GGA-PBE run on double perovskite Cs2NaFeCl6 (Fm-3m) (remark: without LO-TO splitting) finished: highest zone-center phonon frequency = 266 cm⁻¹ [lab value: highest zone-centre phonon = 299.7 cm⁻¹ (single crystal, 110 K, polarised Raman scattering)]
revTPSS run on alpha-caesium chloride (Pm-3m, no. 221) (remark: without LO-TO splitting) finished: highest zone-center phonon frequency = 87 cm⁻¹ [lab value: CsCl (Pm-3m): highest zone-centre phonon = 101 cm⁻¹ (film, far-infrared transmission)]
r²SCAN+D4 run on sulvanite Cu3VS4 (P-43m) (remark: without LO-TO splitting) finished: highest zone-center phonon frequency = 452 cm⁻¹
GGA-PBE run on rhombohedral tetracesium lead hexabromide (remark: without LO-TO splitting) finished: highest zone-center phonon frequency = 115 cm⁻¹ [lab value: Cs4PbBr6 (R-3c): highest zone-centre phonon = 126 cm⁻¹ (film, Raman spectroscopy)]
revPBE+D3 run on greenockite (cadmium monosulfide) (remark: without LO-TO splitting) finished: highest zone-center phonon frequency = 299 cm⁻¹ [lab value: CdS (F-43m): highest zone-centre phonon = 246 cm⁻¹ (film, 4.1 nm, 100 K, in situ resonant Raman)]
PET-OMAD, harmonic, on a structure that the potential relaxed and DFT didn't run on calomel (mercury monochloride) (remark: without LO-TO splitting) finished: highest zone-center phonon frequency = 268 cm⁻¹ [lab value: highest zone-centre phonon = 270 cm⁻¹ (A1g symmetric Hg-Cl stretch, Raman)]
PBE0 run on delafossite copper indium oxide (remark: without LO-TO splitting) finished: highest zone-center phonon frequency = 678 cm⁻¹ [lab value: highest zone-centre phonon = 678 cm⁻¹ (3-layer polytype, powder, Raman)]
LDA run on cubic strontium dichloride (remark: without LO-TO splitting) finished: highest zone-center phonon frequency = 191 cm⁻¹
PBE0 run on potassium triniobate (Cmcm, no. 63) (remark: without LO-TO splitting) finished: highest zone-center phonon frequency = 1024 cm⁻¹
r²SCAN, harmonic run on trippkeite copper(II) metaarsenite (remark: without LO-TO splitting) finished: highest zone-center phonon frequency = 784 cm⁻¹ [lab value: highest zone-centre phonon = 806.4 cm⁻¹ (tetragonal trippkeite (schafarzikite type), 295 K, Raman spectroscopy)]
PET-MAD, harmonic, on a structure that the potential relaxed and DFT didn't run on fluorite CdF2 (Fm-3m) (remark: without LO-TO splitting) finished: highest zone-center phonon frequency = 310 cm⁻¹ [lab value: highest zone-centre phonon = 315 cm⁻¹ (300 K, Raman scattering)]
optB86b-vdW run on vanadium aluminium carbide MAX phase (remark: without LO-TO splitting) finished: highest zone-center phonon frequency = 706 cm⁻¹
PBE+D3 run on rock-salt MgS (Fm-3m) (remark: without LO-TO splitting) finished: highest zone-center phonon frequency = 253 cm⁻¹ [lab value: highest zone-centre phonon = 240 cm⁻¹ (infrared spectroscopy)]
r²SCANh run on rock-salt barium monoselenide (Fm-3m, no. 225) (remark: without LO-TO splitting) finished: highest zone-center phonon frequency = 108 cm⁻¹ [lab value: highest zone-centre phonon = 100 cm⁻¹ (infrared reflection TO mode)]
LDA run on NaCl-type rubidium bromide (remark: without LO-TO splitting) finished: highest zone-center phonon frequency = 99 cm⁻¹ [lab value: RbBr (Fm-3m): highest zone-centre phonon = 88 cm⁻¹ (film, far-infrared transmission)]
PBEsol, harmonic, on the crystal relaxed again in that run on cassiterite (tin(IV) oxide) (remark: without LO-TO splitting) finished: highest zone-center phonon frequency = 733 cm⁻¹ [lab value: highest zone-centre phonon = 781 cm⁻¹ (Raman)]